Cu3PS4 (space group Pmn21), -0.5% biaxial strain in the (010) plane / PET-OMAD-S (machine-learned potential) / volume: 16.6 Å³/atom; vs experiment: unstrained Cu3PS4 (Pmn21): volume = 17.52 Å³/atom (diffraction)
Au2KRbSeS (space group #38) / r2SCAN+SOC / formation energy: -0.85 eV/atom